Computed values

compound & symmetry & functional & remark & result & lab value \\
\hline
Ba$_{6}$Sr$_{21}$O$_{26}$ & Fm-3m & r2SCAN meta-GGA & the magnetic order is undecided & highest magnetic moment on any atom 0.03 Bohr magnetons; magnetization 0.01 T; absolute DOS spin polarization at E$_{F}$ 6 % & - \\
YCu$_{7}$O$_{12}$ & Im-3 & r2SCAN meta-GGA & - & highest magnetic moment on any atom 0.76 Bohr magnetons; magnetization 0.00 T; FM stabilisation energy against the most favourable competing order -101 meV per magnetic atom & - \\
Cu$_{6}$SnO$_{8}$ & Fm-3m & r²SCAN+U+rVV10 & - & highest magnetic moment on any atom 0.62 Bohr magnetons; magnetization 0.00 T; FM stabilisation energy against the most favourable competing order -50 meV per magnetic atom & - \\
MnTi2O6 & Cmmm & r2SCAN meta-GGA & - & highest magnetic moment on any atom 2.49 Bohr magnetons; magnetization 0.00 T; FM stabilisation energy against the most favourable competing order -16 meV per magnetic atom & - \\
Y$_{2}$ScSi$_{2}$ & P4/mbm & r2SCAN meta-GGA & - & highest magnetic moment on any atom 0.18 Bohr magnetons; magnetization 0.06 T; absolute DOS spin polarization at E$_{F}$ 14 % & - \\
inverse trirutile Cr$_{2}$WO$_{6}$ & P4$_{2}$/mnm & r²SCAN+U & - & highest magnetic moment on any atom 2.40 Bohr magnetons; magnetization 0.00 T; FM stabilisation energy against the most favourable competing order -10 meV per magnetic atom & ordered moment = 2.14 μB (for Cr, 4.2 K) \\
FeNiGa & P-3m1 & r2SCAN meta-GGA & - & highest magnetic moment on any atom 3.00 Bohr magnetons; magnetization 0.95 T; absolute DOS spin polarization at E$_{F}$ 1 %; FM stabilisation energy against the most favourable competing order 28 meV per magnetic atom & - \\
MnFeAl$_{2}$ & I4/mmm & r2SCAN meta-GGA & - & highest magnetic moment on any atom 3.24 Bohr magnetons; magnetization 0.00 T; absolute DOS spin polarization at E$_{F}$ 0.00 %; FM stabilisation energy against the most favourable competing order -30 meV per magnetic atom & MnFeAl2 (alloy, Pm-3m): saturation moment per atom = 0.4725 μB (5 K, vibrating sample magnetometry) \\
Cu$_{3}$Nb$_{4}$O$_{11}$ & R-3c & r2SCAN meta-GGA & the magnetic order is undecided & highest magnetic moment on any atom 0.20 Bohr magnetons; magnetization 0.05 T; absolute DOS spin polarization at E$_{F}$ 51 %; FM stabilisation energy against the most favourable competing order 3 meV per magnetic atom & - \\
FeMo$_{2}$O$_{4}$ & I4$_{1}$/amd & r²SCAN+U & the magnetic order is undecided & highest magnetic moment on any atom 3.37 Bohr magnetons; magnetization 0.00 T & - \\
D019 Co3Pt & P63/mmc & r2SCAN meta-GGA & - & highest magnetic moment on any atom 2.04 Bohr magnetons; magnetization 1.47 T; absolute DOS spin polarization at E$_{F}$ 43 %; FM stabilisation energy against the most favourable competing order 98 meV per magnetic atom & saturation magnetisation = 1.382 T (hexagonal) \\
Li$_{3}$Pr$_{4}$InMo$_{8}$O$_{32}$ & C2 & r²SCANh & 4f moments left out & highest magnetic moment on any atom 0.42 Bohr magnetons; magnetization 0.00 T; FM stabilisation energy against the most favourable competing order -4 meV per magnetic atom & - \\
Co$_{3}$Ni$_{2}$Al$_{3}$ & P4/mmm & r2SCAN meta-GGA & the magnetic order is undecided & highest magnetic moment on any atom 2.18 Bohr magnetons; magnetization 0.67 T; absolute DOS spin polarization at E$_{F}$ 48 %; FM stabilisation energy against the most favourable competing order 1 meV per magnetic atom & - \\
CaGd2Al4SiO12 & I41/acd & r2SCAN meta-GGA & the magnetic order is undecided & highest magnetic moment on any atom 6.86 Bohr magnetons; magnetization 0.00 T; FM stabilisation energy against the most favourable competing order -1 meV per magnetic atom & - \\
Co3Ni2AuTe2 & P3m1 & r2SCAN meta-GGA & the magnetic order is undecided & highest magnetic moment on any atom 2.13 Bohr magnetons; magnetization 0.60 T; absolute DOS spin polarization at E$_{F}$ 29 %; FM stabilisation energy against the most favourable competing order 0.0 meV per magnetic atom & - \\
Ni$_{3}$Se$_{4}$S$_{2}$ & Pnnm & r2SCAN meta-GGA & - & highest magnetic moment on any atom 1.23 Bohr magnetons; magnetization 0.00 T; FM stabilisation energy against the most favourable competing order -137 meV per magnetic atom & - \\
MgVSi$_{2}$O$_{6}$ & C2/c & r²SCAN+U & - & highest magnetic moment on any atom 2.22 Bohr magnetons; magnetization 0.00 T; FM stabilisation energy against the most favourable competing order -120.4 meV per magnetic atom & - \\
Mn$_{6}$Ga$_{2}$B & I4/mmm & r2SCAN meta-GGA & - & highest magnetic moment on any atom 3.14 Bohr magnetons; magnetization 0.00 T; absolute DOS spin polarization at E$_{F}$ 0.00 %; FM stabilisation energy against the most favourable competing order -71 meV per magnetic atom & - \\
Ni$_{43}$Au$_{14}$Al$_{2}$ & P-3 & r2SCAN meta-GGA & the magnetic order is undecided & highest magnetic moment on any atom 0.81 Bohr magnetons; magnetization 0.46 T; absolute DOS spin polarization at E$_{F}$ 66 %; FM stabilisation energy against the most favourable competing order 0.0 meV per magnetic atom & - \\
Cu2V2O7 & P-1 & r²SCAN+U+rVV10 & the magnetic order is undecided & highest magnetic moment on any atom 0.71 Bohr magnetons; magnetization 0.00 T; FM stabilisation energy against the most favourable competing order -3 meV per magnetic atom & Cu2V2O7 (Fdd2): ordered moment = 0.84 μB (for Cu, 5 K, neutron powder diffraction) \\
Fe$_{3}$Rh$_{4}$Al & Im-3m & r2SCAN meta-GGA & - & highest magnetic moment on any atom 3.42 Bohr magnetons; magnetization 1.45 T; absolute DOS spin polarization at E$_{F}$ 72 %; FM stabilisation energy against the most favourable competing order 14.6 meV per magnetic atom & - \\
CrNbMo2O10 & Pmn21 & r²SCAN+U & - & highest magnetic moment on any atom 2.31 Bohr magnetons; magnetization 0.00 T; FM stabilisation energy against the most favourable competing order -8 meV per magnetic atom & - \\
CoSc$_{9}$Ga$_{2}$Ta$_{3}$Nb$_{9}$O$_{48}$ & P1 & r2SCAN meta-GGA & the magnetic order is undecided & highest magnetic moment on any atom 2.90 Bohr magnetons; magnetization 0.06 T; FM stabilisation energy against the most favourable competing order 0.0 meV per magnetic atom & - \\
LiVO$_{2}$ & Fd-3m & r2SCAN meta-GGA & the magnetic order is undecided & highest magnetic moment on any atom 1.40 Bohr magnetons; magnetization 0.00 T & - \\
Mg24CrV5O30 & P1 & r²SCAN+U & - & highest magnetic moment on any atom 3.09 Bohr magnetons; magnetization 0.00 T; FM stabilisation energy against the most favourable competing order -78 meV per magnetic atom & - \\
V$_{4}$O$_{9}$ & Pbcn & r²SCAN+U & the magnetic order is undecided & highest magnetic moment on any atom 0.69 Bohr magnetons; magnetization 0.13 T; FM stabilisation energy against the most favourable competing order 0.0 meV per magnetic atom & - \\
CsScReIr4As2 & P4/mmm & r2SCAN meta-GGA & - & highest magnetic moment on any atom 0.79 Bohr magnetons; magnetization 0.00 T; absolute DOS spin polarization at E$_{F}$ 0.00 %; FM stabilisation energy against the most favourable competing order -27 meV per magnetic atom & - \\
FeAl10Mo9O30 & P1 & r²SCAN+U & - & highest magnetic moment on any atom 3.66 Bohr magnetons; magnetization 0.00 T; FM stabilisation energy against the most favourable competing order -110 meV per magnetic atom & - \\
Fe2Mo3O12 & P-1 & r²SCAN+U+rVV10 & - & highest magnetic moment on any atom 3.99 Bohr magnetons; magnetization 0.00 T; FM stabilisation energy against the most favourable competing order -8 meV per magnetic atom & Fe2Mo3O12 (monoclinic, P21/c): ordered moment = 4.34 μB (for Fe, 2 K, average over the Fe sites, powder neutron diffraction) \\
NaCo8Al6Sb2 & P4/mmm & r2SCAN meta-GGA & - & highest magnetic moment on any atom 0.76 Bohr magnetons; magnetization 0.00 T; absolute DOS spin polarization at E$_{F}$ 0.00 %; FM stabilisation energy against the most favourable competing order -11 meV per magnetic atom & - \\
Mn$_{4}$FeGe$_{3}$ & P-31m & r2SCAN meta-GGA & - & highest magnetic moment on any atom 3.45 Bohr magnetons; magnetization 1.58 T; absolute DOS spin polarization at E$_{F}$ 15 %; FM stabilisation energy against the most favourable competing order 90 meV per magnetic atom & Mn0.8Fe0.2Ge0.6 (alloy, P63/mcm): saturation moment per atom = 1.312 μB (Sucksmith balance) \\
Ti2Ta3Re3N12 & P-62m & r2SCAN meta-GGA & the magnetic order is undecided & highest magnetic moment on any atom 0.10 Bohr magnetons; magnetization 0.06 T; absolute DOS spin polarization at E$_{F}$ 42 % & - \\